We ran PBE+SOC on GaAl2PAs2(010) surface (Imm2) (18.0 Å film) and found that its theoretical band gap E_g is 1.0 eV.

We ran PBEsol on L12 CdPt3(111) surface (4.6 Å film) and found that its theoretical band gap E_g is 0.0 eV.

When delafossite AgInO2 (R-3m) is calculated with HSE06@PBE, the theoretical band gap E_g is 1.5 eV. In the lab, it shows a band gap of 2.1 eV (3-layer polytype, powder, diffuse reflectance).

We ran HSE03 on the (10-10) surface of wurtzite CdTe (P63mc) (4.0 Å film) and found that its theoretical band gap E_g is 2.4 eV. Measurements on CdTe (P63mc) find a band gap of 1.47 eV (film, UV-Vis absorption).

When Mg2AgAu (P4/mmm) is calculated with PBE+D4, the theoretical band gap E_g is 0.0 eV.

We ran PBE on CsRbPtCl6 (F-43m) and found that its theoretical band gap E_g is 1.9 eV.

We ran r2SCAN on MgZn2O3 (Cm) and found that its theoretical band gap E_g is 2.0 eV. As measured, MgZn2O3 (alloy, P63mc) has a band gap of 3.99 eV (film, optical transmission).

We ran HSE06@PBE on ordered AlP0.25Sb0.25As0.5 (I-4) and found that its theoretical band gap E_g is 1.7 eV.

We ran SCAN on a sheet of InBr (indium(I) bromide) (Cmcm) (3 layers) and found that its theoretical band gap E_g is 1.6 eV. When bulk InBr (Cmcm) is measured, the band gap is 2.13 eV (single crystal, 2 K, wavelength-modulated absorption).

We ran LDA on a (100) film of ordered W0.5Mo0.5GeSi (about 8 Å thick (on the ordered crystal's own axes), with Sn for the outermost Ge) and found that its theoretical band gap E_g is 0.0 eV.

When ordered In0.5Ga0.5Se (P3m1) is calculated with HSE06@PBE, the theoretical band gap E_g is 1.0 eV.

When ordered InSe0.5S0.5 (P-3m1) is calculated with vdW-DF-cx, the theoretical band gap E_g is 0.5 eV.

We ran GW (G₀W₀@PBEsol) on SrCaHfGeO6 (F-43m) and found that its theoretical band gap E_g is 6.4 eV.

When the (10-10) face of ZnO (zinc oxide) (8.4 Å film) is calculated with HSE06@PBE, the theoretical band gap E_g is 2.7 eV. Experimentally, bulk ZnO (wurtzite, P63mc) has a band gap of 3.37 eV (bulk).

We ran PBEsol on SnSi (Cmc21) (remark: doubtful: the gap is so narrow that the bands may be crossed or inverted) and found that its theoretical band gap E_g is 0.1 eV.

When a sheet of CdI2-type tin diselenide (4 layers) is calculated with r2SCAN+rVV10, the theoretical band gap E_g is 0.8 eV. In experiments on bulk SnSe2 (P-3m1), the band gap is 1.02 eV.